When unstrained TaNO (C2/m) is measured, the volume is 13.51 Å³/atom (diffraction). TaNO (C2/m) (-1.6% biaxial strain in the (001) plane) was studied in PBEsol, where its volume equals 13.1 Å³/atom.